rSCAN run on ordered Sn₀.₂₅Si₀.₂₅Ge₀.₅ (P3m1) finished: density of states within about 0.2 eV of the Fermi energy = 0.025 states/eV per atom
DFT (PBE) run on Ir₂Ni₂SiGe₃ (Pm) finished: atomic volume = 14.6 A^3/atom
PBE+D3(BJ) run on CdI2-type hafnium(IV) sulfide, biaxial ε∥ = -3%, (0001) plane finished: out-of-plane strain normal to (0001) = 1.048 %
PBE0@PBE run on MgZn5S6 (P3m1), on the lattice of CdZn5S6 finished: computed Eg^dir = 4.142 eV
DFT (PBEsol) run on eta2-AlCu, biaxial ε∥ = +2%, (001) plane finished: atomic volume = 14.0 A^3/atom [measured: unstrained AlCu (C2/m): volume 14.03 Å³/atom (diffraction)]
PET-MAD-S 1.6 (machine-learned potential) run on W₂Ge₃C₅ (I-4m2) finished: lowest Γ-point phonon frequency excluding acoustic modes (imaginary reported as negative) = 59.92 cm⁻¹
PET-OMat-S (machine-learned potential) run on Cd₂Hg₂ZnSe₅ (Imm2) finished: Voigt–Reuss–Hill shear modulus = 16.49 GPa, Young's modulus (Voigt–Reuss–Hill average) = 44.06 GPa, Hill-averaged Poisson ratio = 0.336, longitudinal sound velocity vl (polycrystalline) = 3.272 km/s, shear sound speed (polycrystalline) = 1.626 km/s, elastic Debye temperature θD = 177.0 K
rev-vdW-DF2 run on Mo₃ReS₈ (Pmm2), biaxial ε∥ = -3%, (010) plane finished: density of states within about 0.4 eV of the Fermi energy = 0.223 states/eV per atom, strain energy = 24.56 meV/atom, mean in-plane stress (negative in compression) = -7.675 GPa
DFT (PBEsol) run on CuCd₄As₃ (P-6m2), under 1 GPa pressure finished: computed energy band gap = 0.00 eV
r2SCAN meta-GGA run on Rb₂O₆IBr (R3m), +1.5% (10-10) biaxial strain, out-of-plane dimension fixed finished: average nearest-neighbour interatomic distance = 2.006 angstrom, minimum distance from I to its nearest neighbors = 1.809 angstrom, longest center-to-vertex distance in the I coordination polyhedron = 1.809 angstrom
SevenNet-0 (machine-learned potential) run on MoRu2IrO8 (Pmmm) (remark: without LO-TO splitting) finished: highest Γ-point phonon frequency = 648 cm⁻¹
HSE06@PBE run on SnGeSi₂O₈ (Cmm2), under uniaxial strain of +3.6% in the [100] direction finished: computed energy band gap = 4.13 eV
DFT (PBE) run on tausonite (strontium titanium trioxide), under uniaxial strain of +2% in the [001] direction finished: strain energy = 3.608 meV/atom, uniaxial tensile stress (negative in compression) = 4.851 GPa
DFT (PBE) run on Au2InAs (Pmn21) finished: density of states within about 0.2 eV of the Fermi energy = 0.347 states/eV per atom
CHGNet 0.3.0 (machine-learned potential) run on VNbO₄ (Cmmm), biaxial ε∥ = +1%, (010) plane finished: strain energy = 2.703 meV/atom, mean in-plane stress (negative in compression) = 3.543 GPa
GFN1-xTB (tight binding) run on Ge (germanium) (Cmcm) (remark: without LO-TO splitting) finished: highest Γ-point phonon frequency = 239 cm⁻¹ [measured: Ge (Fd-3m): highest zone-centre phonon 300 cm⁻¹ (at room temperature, by Raman spectroscopy, on intrinsic Ge)]